Simulation summary

crystal; space group; system; theory; formation energy [eV per atom]; expt.
Ba3V4O13; C2/c; -; r2SCAN; -2.96; -
alpha-iron tetraphosphide; -; -; r2SCAN; -0.35; -
Ti2In0.5Al0.5N; P63/mmc; random alloy; r2SCAN; -1.24; -
Co0.75Mn0.25B; Pnma; random alloy; r2SCAN; -0.29; -
CaTi0.5Mn0.5O3; Pnma; random alloy; r2SCAN+U; -3.00; -
CuAu-ordered Ga0.5Al0.5As; P-4m2; -; r2SCAN; -0.54; -
ordered CaI1.5Br0.5; P-3m1; -; r2SCAN+rVV10; -1.95; -
Ti2Ga0.5Sn0.5C; P63/mmc; random alloy; r2SCAN; -0.85; -
Rh0.508Au0.492; Fm-3m; random alloy; r2SCAN; 0.17; -
PuGa2; P6/mmm; -; r2SCAN; -0.54; formation enthalpy = -189.9 kJ/mol (solution calorimetry)
Sc5SiSe5; C2/m; -; r2SCAN; -1.75; -
VNi3Al2; P4/mmm; -; r2SCAN; -0.49; -
CoTi2O2(PO4)2; P21/c; -; r2SCAN+U; -2.72; -
HgAsCl3; P21/c; -; r2SCAN+rVV10; -0.65; -
Na3NpI7; Cm; -; r2SCAN+rVV10; -1.25; -
3R-tantalum diselenide; -; -; r2SCAN+rVV10; -0.94; -